DFT results

Compound & Symmetry & Case & expt. & Functional & Remark & Result \\
\hline
monoclinic Al₈Cu₃Co & C2, No. 5 & +1.5% biaxial strain parallel to (001), zero out-of-plane strain & - & DFT (PBEsol) & - & calculated band gap 0.00 eV \\
MgFe2O4 & I41/amd & - & MgFe2O4 (P4122): volume = 9.98 Å³/atom (diffraction) & PET-OMat-S (machine-learned potential) & doubtful & volume 11.1 Å³/atom \\
monoclinic AlInScN₃ & C2/c, No. 15 & - & - & DFT (PBE) & - & density 5.703 g/cm³; mean distance to the nearest neighbour 2.148 Å; lattice constant a 5.456 Å; lattice constant b 9.493 Å; lattice constant c 5.493 Å; β of the conventional cell 110.5 ° \\
orthorhombic AlGaAsSb & Pmm2, No. 25 & - & - & DFT (PBE) & - & formation energy -0.28 eV/atom \\
orthorhombic TiHfSr₂O₆ & Amm2, No. 38 & - & - & DFT (r2SCAN) & doubtful & mean electron effective mass 1.77 m_e \\
trigonal ZnMg₃O₄ & P3m1, No. 156 & +3% biaxial strain parallel to (112̄0), zero out-of-plane strain & - & PET-OMAD-S (machine-learned potential) & - & energy relative to the unstrained cell 16.88 meV/atom; mean in-plane stress, positive in tension 7.211 GPa \\
SnSiO4 & Cmmm & -2% biaxial strain in the (001) plane & - & DFT (r2SCAN) & - & volume 9.6 Å³/atom \\
orthorhombic SnSi₃ & Fmm2, No. 42 & at the lattice parameters of GeSi₃ & - & DFT (PBE) & - & calculated band gap 0.00 eV \\
InSc2N3 & P-3m1 & on the lattice of YSc2N3 & - & DFT (r2SCAN) & - & calculated smallest direct gap 2.426 eV \\
EuAgAs & P63/mmc & - & saturation moment per atom = 2.25 μB (single crystal, in a saturating field, along c, 2 K, dc magnetization at 9 T) & DFT (r2SCAN) & doubtful: the cell isn't fully relaxed & net magnetic moment 2.33 μB/atom \\
trigonal MoWN₂ & P3̄m1, No. 164 & biaxially strained by +2% in the (0001) plane & - & PET-OMat-S (machine-learned potential) & - & volume 10.4 Å³/atom \\
Ti & P6/mmm & - & - & RPBE & - & density of states within about 0.2 eV of the Fermi level 0.967 states/eV per atom; mean Fermi velocity 2.139 10⁵ m/s \\
tetragonal Pb₂Fe₂La & I4/mmm, No. 139 & - & - & MS2 & - & density of states within about 0.2 eV of the Fermi level 0.615 states/eV per atom; spin polarisation near the Fermi level -29.21 %; largest spin moment on one atom 2.783 μB \\
NiCoO2 & R-3m & - & - & MACE-MPA-0 (machine-learned potential) & - & volume 10.5 Å³/atom \\
tetragonal Ti₃Sr₂BaO₉ & P4/mmm, No. 123 & +1.6% biaxial strain parallel to (001), zero out-of-plane strain & - & DFT (r2SCAN) & - & calculated band gap 2.13 eV \\
WTe₂ & - & 2D sheet, both in-plane lattice constants changed by +3% & - & revPBE & - & lowest optical phonon at the zone centre (negative if imaginary) 114.8 cm⁻¹ \\
InGaSe2 & - & sheet, +4.8% biaxial strain in its plane & - & DFT (PBE) & - & calculated band gap 0.67 eV \\
orthorhombic WVSe₅ & Pmn2₁, No. 31 & P = 2.5 GPa & - & DFT (PBE) & - & lattice constant a 4.531 Å; lattice constant b 5.880 Å; lattice constant c 14.82 Å; density 5.297 g/cm³; mean distance to the nearest neighbour 2.305 Å; mean distance from the V site to its 6 nearest neighbours 2.624 Å \\
hexagonal TiS₂ & P6₃/mmc, No. 194 & - & TiS2 (C2/m): volume = 39.12 Å³/atom (diffraction) & DFT-LDA & - & volume 17.7 Å³/atom \\
trigonal RhRu₅ & P3̄m1, No. 164 & biaxially strained by +1.2% in the (0001) plane & - & PBE+SOC & - & density of states within about 0.4 eV of the Fermi level 0.968 states/eV per atom \\
hexagonal WSeTe & P6₃mc, No. 186 & biaxially strained by -2.25% in the (0001) plane & - & r2SCAN+D3(BJ)-ATM & without LO-TO splitting & highest zone-center phonon frequency 289 cm-1 \\
monoclinic SiO₂ & Cc, No. 9 & uniaxial [010] strain of -1.2% & unstrained SiO2 (Cc): volume = 14.74 Å³/atom (diffraction) & DFT (r2SCAN) & - & volume 14.8 Å³/atom \\
akimotoite (MgSiO₃) & R3̄, No. 148 & uniaxial [0001] strain of +2% & - & rigid-ion Morse (force field) & - & lowest optical phonon at the zone centre (negative if imaginary) 183.0 cm⁻¹ \\
hexagonal FeMnP & P6̄2m, No. 189 & - & - & DFT (PBEsol) & - & volume 11.1 Å³/atom \\
cubic WTeO₆ & Fm3̄m, No. 225 & - & - & PBE0@PBE & - & calculated smallest direct gap 4.228 eV \\
tetragonal TiZrO₄ & P4̄m2, No. 115 & P = 6 GPa & - & rigid-ion Morse (force field) & - & volume 10.7 Å³/atom \\
hexagonal ReNb₂WS₈ & P6̄m2, No. 187 & - & - & optB88-vdW & - & formation energy -1.03 eV/atom \\
bcc Mo & - & P = 4.5 GPa & Mo (Im-3m) at ambient pressure: volume = 15.58 Å³/atom (diffraction) & rev-vdW-DF2 & - & volume 15.5 Å³/atom \\
hexagonal ZrWS₂Te₂ & P6̄m2, No. 187 & biaxially strained by +1.5% in the (0001) plane & - & DFT-LDA & - & density of states within about 0.2 eV of the Fermi level 0.403 states/eV per atom \\
tetragonal SnTiBa₂O₆ & P4/mmm, No. 123 & uniaxial [001] strain of +1.2% & - & rigid-ion Morse (force field) & - & energy relative to the unstrained cell 1.021 meV/atom; uniaxial stress, positive in tension 2.008 GPa \\
tetragonal SnInCu₂Au₂ & I4mm, No. 107 & - & - & MACE-MPA-0 (machine-learned potential) & - & volume 18.7 Å³/atom \\
PtRu5 & P-3m1 & - & - & DFT (PBEsol) & - & formation energy 0.08 eV/atom \\